Simulation summary

## post-aragonite CaCO3 in Pmmn
r2SCAN results
formation energy per atom: -2.3 eV atom⁻¹
measured: CaCO3 (calcite, R-3c): formation enthalpy -1206.9 kJ/mol (298 K)

## TaMoRu3Co3 in P-4m2, +0.75% shear strain between [100] and [001]
WC results
DOS within ~0.2 eV of EF: 0.930 states/eV per atom

## AuCl3 in #14, at 8 GPa
HSE06+D3(BJ) results
computed Eg (direct): 2.076 eV

## CdCr2VO6 in #146, R3 order with 12% unlike pairs
r2SCAN results
formation energy per atom: -2.2 eV atom⁻¹

## ScCr2AlO6 in R3
PBEsol results
remark: doubtful
hole conductivity effective mass (directional harmonic mean): 3.630 m0

## ordered CaIn0.8Al0.2 in #123, on the lattice of Ca5Mg4Al
M06-SX results
computed band-gap energy: 0.0 eV

## Sc2CuInO5 in #156, at 9 GPa
r2SCAN results
volume change: -9.703 %

## C2H6N10S2 in #2
PET-OMat-S+D3(BJ) (machine-learned potential) results
lowest ω_opt(Γ) (< 0 if imaginary): 96.39 cm-1

## Sr2TiPtO6 in I4/m
PBEsol results
remark: doubtful
hole conductivity effective mass (directional harmonic mean): 1.656 m0

## Cu4Al3 in #146
optPBE-vdW results
DOS within ~0.2 eV of EF: 0.281 states/eV per atom

## SiAsS3 in #12
vdW-DF-cx results
formation energy per atom: -0.5 eV atom⁻¹

## CdBi2S4 in C2/m
HSE06 results
me*: 0.30 m0

## HfZrNiCo in F-43m
PBEsol results
B0: 166 GPa

## C22H12S4 in #2
LDA results
remark: doubtful
hole conductivity effective mass (directional harmonic mean): 4.152 m0

## Mo3Ru2Cu3 in #155
SCAN results
remark: doubtful: it includes the strain energy of another functional's geometry
formation energy per atom: 0.3 eV atom⁻¹

## ZnAg3 in #221
HSE06 results
DOS within ~0.2 eV of EF: 0.224 states/eV per atom
mean magnitude of the group velocity on the Fermi surface: 15.08 10⁵ m/s

## Ti2Co3Ni2Al3 in #99, +4.5% uniaxial strain along [100]
PBEsol results
length of lattice vector c: 14.57 angstrom
crystallographic density Dx: 6.465 g/cc
nearest-neighbor distance averaged over all atoms: 2.490 angstrom
minimum first-shell distance around Ni: 2.481 angstrom
distance from Ni to its farthest first-shell neighbor: 2.962 angstrom
mean transverse normal strain: -1.714 %

## Sn2Te2Se in Cmc21, -0.75% uniaxial strain along [100]
PET-MAD-S 1.6 (machine-learned potential) results
E_strained − E_unstrained: 0.215 meV per atom
longitudinal stress in uniaxial tension (+) or compression (−): -0.293 GPa

## MoIr3Si5 in #156
PBEsol+DMFT results
largest persistent d-electron local moment in the paramagnet: 0.000 μB
maximum short-time (τ = 0) d-shell moment: 1.742 μB
m*/m_band: 1.018

## MnPt7Si2 in I4/mmm, -2% uniaxial strain along [001]
SOGGA results
DOS within ~0.2 eV of EF: 0.440 states/eV per atom
DOS spin polarization near EF: 10.57 %
highest spin magnetic moment among all atomic sites: 3.747 μB

## Ba3SrTa2O9 in #176, +1.6% biaxial strain in the (0001) plane
PBEsol results
remark: doubtful
hole conductivity effective mass (directional harmonic mean): 3.796 m0

## Mn3CoFe6Ni6 in #107, +3% uniaxial strain along [001]
HSE06 results
net magnetization: 2.2 μ_B/atom

## C3H5N5 in #14, at 2 GPa
rVV10 results
remark: without LO-TO splitting
maximum zone-center phonon frequency (no LO-TO splitting): 3157 cm-1

## Cd2NF in #227
HSE06 results
computed band-gap energy: 0.0 eV
measured: Cd2NF (alloy, Fm-3m): optical gap 2.48 eV (298 K, UV-vis diffuse reflectance)

## Ni2AgCu6Sn3 in #44, at 10 GPa
r2SCAN results
average volume per atom: 13 Å³/atom

## MgZr2Pt9 in #123
SOGGA results
remark: doubtful: it includes the strain energy of another functional's geometry
formation energy per atom: -0.9 eV atom⁻¹

## K2LiAg3V2O8 in #81, +1% biaxial strain in the (001) plane
PET-OMat-S+D3(BJ) (machine-learned potential) results
average volume per atom: 15 Å³/atom

## C16H20S2 in #2
HSE06+D3(BJ) results
remark: doubtful: the cell isn't fully relaxed
formation energy per atom: -0.1 eV atom⁻¹

## delafossite CuGaO2 in #166
LDA (VWN) results
computed Eg (direct): 1.645 eV
measured: CuGaO2 (Pna21): optical gap 1.47 eV (at an unstated temperature, by diffuse reflectance, on a powder)

## YAl5As5Se in #1
PBEsol results
DOS within ~0.4 eV of EF: 0.190 states/eV per atom

## HgCdSeTe in #25, Pmm2 order with 67% unlike pairs
PBE0-1/3 results
computed band-gap energy: 1.5 eV

## In4GaB2Sb7 in Imm2
r2SCAN results
formation energy per atom: 0.1 eV atom⁻¹